First-principles data

According to HSE06, TaNdCa2O6 (Pc) (remark: 4f levels left out) has a calculated bandgap of 6.0 eV. According to r²SCAN+rVV10, Zr3SiO8 (I-42m) has a ρ of 5.57 g/cc, an energy above the convex hull of competing phases of 38 meV atom⁻¹ and an energy of cohesion of 7.37 eV per atom. According to r²SCAN with independent particles and HSE06's gap, at long wavelengths, Ti2SnO6 (P-31m) (gap: HSE06, wavelength: 193, thickness: 500) has a static refractive index in the independent-particle approximation of 2.26 and an independent-particle birefringence Δn in the long-wavelength limit of 0.142. According to Meep, on r²SCAN, AlNi6Si (P4/mmm) has a wire-grid PER at 365 nm of 19.7 dB and an optical transmission through the wire-grid polarizer (WGP) at 365 nm of 63 %. According to HSE06, orthorhombic calcium manganese oxide (temperature: 300) (remark: without scattering by spins) has a lattice contribution to the thermal conductivity at room temperature, maximum over all directions (Boltzmann transport, HSE06) of 9.13 W/(m·K), a Tr(κ_L)/3 of the isotope-pure crystal at room temperature from the phonon Boltzmann equation with HSE06 of 8.91 W/(m·K), a κ_L along a at room temperature (HSE06, BTE) of 8.93 W/(m·K), a lattice thermal conductivity along the b axis at room temperature from the Boltzmann transport equation with HSE06 of 9.13 W/(m·K) and a HSE06 lattice thermal conductivity κ_lat in the c direction at room temperature from the phonon Boltzmann equation of 8.48 W/(m·K). Measurements on it find a thermal conductivity of 3.5 W/(m K) (orthorhombic perovskite, undoped, approximate). At the HSE06 level, K2Pb2O3 (I213) shows a calculated bandgap of 2.3 eV. At the r²SCAN+rVV10 level, GeSiO3 (R-3) shows a mean free path above which phonons carry half of the heat at room temperature (Boltzmann transport, r²SCAN) of 271.9 nm, an isotopically pure average lattice thermal conductivity at room temperature (r2SCAN, BTE) of 77.65 W/(m·K) and a four-phonon contribution to the total scattering rate of heat-carrying phonons at room temperature (BTE, r2SCAN) of 2.1 %. According to r2SCAN, Ga2InN3 (Cmc21) has a ρ of 6.50 g/cc, an energy above the convex hull of competing phases of 12 meV atom⁻¹ and an energy of cohesion of 4.20 eV per atom. At the HSE06 level, β-lithium metastannate shows an E_f of -1.9 eV per atom. According to r²SCAN0, AgCd2F5 (Cmcm) has a calculated minimum direct band gap of 4.38 eV, a ρ of 5.52 g/cc and an energy above the convex hull of competing phases of 69 meV atom⁻¹. According to r2SCAN, TaZrN (P4/nmm) has a relative width of the superconducting gap distribution on the Fermi surface (r2SCAN functional) of 176 %, a clean-limit coherence length (r2SCAN) of 279 nm, an intrinsic London penetration depth calculated with r²SCAN of 46 nm, an electron–phonon coupling constant times mean square phonon energy in r2SCAN of 564 meV² and a r2SCAN logarithmically averaged phonon energy ħω_log of 22.9 meV. According to r²SCANh, Ho3GaO6 (Cmc21) (remark: without LO-TO splitting) has a maximum zone-center phonon frequency (no LO-TO splitting) of 693 cm-1. At the Boltzmann equation in r²SCAN, with K's mass set to 4 level, Zn3K2SiAs4 (C222) (temperature: 300, grain: 50, mass of: K, mass: 4.0) shows an off-diagonal share of the phonon thermal conductivity at room temperature from r2SCAN Boltzmann transport with one atomic species assigned a different mass of 9.75 %, a four-phonon scattering fraction for heat-carrying modes at room temperature from the Boltzmann transport equation with r2SCAN and an altered atomic mass for one element of 9.0 %, a phonon mean free path at 50% cumulative lattice thermal conductivity at room temperature (BTE, r2SCAN, one element's mass changed) of 15.0 nm, a κ_L along a at room temperature (BTE, r2SCAN, one element's mass modified) of 2.70 W/(m·K), a κ_L along b at room temperature (r2SCAN, phonon BTE, modified mass for one element) of 1.02 W/(m·K) and a phonon thermal conductivity in the c direction at room temperature from the BTE with r2SCAN force constants and one element assigned a different mass of 2.74 W/(m·K). According to r2SCAN, a (010) slab of SnLa2O5 (Pnma) has a surface energy of 1.0 J/m2. According to r2SCAN, a (111) slab of L12 Mn3Sb (Pm-3m) has a surface energy of 0.9 J/m2. According to r²SCAN+U, spinel MnFe2O4 (Fd-3m) has a calculated Kane energy at the minimum direct band gap of 0.03 eV, a calculated absorption onset relative to the band gap of 0.62 eV, a Δn at 589 nm of 0.000 and an optical constant n at 589 nm of 2.73. When MnFe2O4 (Fd-3m) is measured, the refractive index is 2.3 (jacobsite, at 589 nm). At the HSE06 level, scheelite-type potassium metaperiodate shows a cell volume per atom of 18 Å³/atom. As measured, KIO4 (I41/a) has a volume of 17.49 Å³/atom (diffraction). According to Eliashberg theory (on r²SCAN's linear response, with PBEsol's spin-orbit correction), Rh2HfSc (Fm-3m) has a r2SCAN electronic specific heat coefficient γ, including any spin-orbit correction of 11.54 mJ/(mol K²), an anisotropic Eliashberg T_c (r2SCAN, with any spin-orbit correction) of 2.3 K, an electron-phonon coupling constant λ of 0.56, a T_c (iso. Eliashberg, r2SCAN, incl. any SOC correction) of 1.3 K, a relative width of the superconducting gap distribution on the Fermi surface in r2SCAN, with any spin-orbit coupling correction of 94 % and a clean-limit London penetration depth (r2SCAN, with any spin-orbit correction) of 43 nm. According to an optimally tuned hybrid (PBE-based, with a spin-orbit correction), SrSbF5 (Pbcm) has an excess of the minimum direct energy gap over E_g as predicted by the optimally tuned hybrid of 0.19 eV. At the r2SCAN level, Ga2Ti5C3 (R-3m) shows a B_0 of 163 GPa. At the PBEsol level, AlHgSbTe (R3m) (temperature: 300) shows a lattice thermal conductivity along the most conductive direction at room temperature from the Boltzmann transport equation with PBEsol of 2.79 W/(m·K), a PBEsol-BTE mean phonon thermal conductivity at room temperature neglecting phonon-isotope scattering of 2.41 W/(m·K), a τ_4ph⁻¹/τ_tot⁻¹ of heat-carrying modes (300 K, BTE, PBEsol) of 28.4 %, a phonon mean free path at 50% cumulative lattice thermal conductivity at room temperature (BTE, PBEsol) of 16.9 nm, a lattice thermal conductivity along the a axis at room temperature from the Boltzmann transport equation with the PBEsol functional of 2.79 W/(m·K) and a PBEsol phonon thermal conductivity in the b direction at room temperature from Boltzmann transport theory of 2.79 W/(m·K). At the r2SCAN level, Mg4La3Si4 (Immm) shows a largest atomic magnetic moment of 0.13 μB, a magnetic polarization J of 0.05 T, a spin polarization ratio at the Fermi energy (absolute value) of 2 % and an E(lowest non-FM order) − E(FM) of 8 meV per magnetic atom. According to r²SCAN0, double perovskite ErBa2SbO6 has an E_f of -3.0 eV per atom. According to r²SCAN, from the optical spectrum, TaNi4Al3 (R-3m) has a conduction-electron plasma energy of 3.70 eV. At the HSE06, with r²SCAN's spin-orbit correction and a shift set by hand level, Sn2Tl2S5 (C2/c) (wavelength: 355, thickness: 2000, diameter: 80, bias: 5, gap: HSE06, bands: semilocal, electron mobility: 20, hole mobility: 1.5, permittivity: 10, shift: 0.7) (remark: with an input set by hand) shows a calculated absorber energy bandgap (E_g) in the photodiode of 2.81 eV. At the Boltzmann equation in r²SCAN level, PbTlLiO4 (Imma) shows a r2SCAN BTE coherent share of κ_lat at room temperature of 12.61 %, a κ_ph anisotropy ratio (max/min, 300 K, r2SCAN-BTE) of 1.27, a smallest principal value of the lattice thermal conductivity tensor at room temperature from the Boltzmann transport equation with r²SCAN of 2.90 W/(m·K), an average frequency-normalised phonon linewidth at room temperature (Boltzmann transport, r2SCAN) of 6.90 % and an avg. lattice thermal conductivity (LTC) at room temperature with the r2SCAN meta-GGA of 3.22 W/(m·K). According to PBEsol, BeHgTe2 (I-42d) (temperature: 300) has a lattice thermal conductivity along the most conductive direction at room temperature from the Boltzmann transport equation with PBEsol of 2.32 W/(m·K), a PBEsol-BTE mean phonon thermal conductivity at room temperature neglecting phonon-isotope scattering of 2.23 W/(m·K), a τ_4ph⁻¹/τ_tot⁻¹ of heat-carrying modes (300 K, BTE, PBEsol) of 23.5 %, a phonon mean free path at 50% cumulative lattice thermal conductivity at room temperature (BTE, PBEsol) of 146.0 nm, a lattice thermal conductivity along the a axis at room temperature from the Boltzmann transport equation with the PBEsol functional of 2.32 W/(m·K) and a PBEsol phonon thermal conductivity in the b direction at room temperature from Boltzmann transport theory of 2.32 W/(m·K). According to r2SCAN, Au3Pd2Y3 (P4/mmm) has a magnetization M of 0.0 μB per atom. At the G0W0@r²SCAN level, Zr4BN3 (Pm-3m) shows a G0W0 electron lifetime at 2 eV of 8.9 fs, a single-shot GW inelastic MFP of excited electrons at 2 eV of 5.4 nm, a single-shot GW inelastic MFP of excited electrons at 5 eV of 1.1 nm, a G0W0 hole lifetime at 2 eV of 15.4 fs and an inelastic mean free path (IMFP) of 2 eV holes from G₀W₀ of 6.9 nm. At the r2SCAN level, MnAg2SiS4 (I-4) shows a B_0 of 64 GPa. At the r2SCAN level, CdLi2O2 (P-3m1) shows a cell volume per atom of 10 Å³/atom. At the r2SCAN level, SnBa5I5 (C2/m) shows an E_f of -1.7 eV per atom.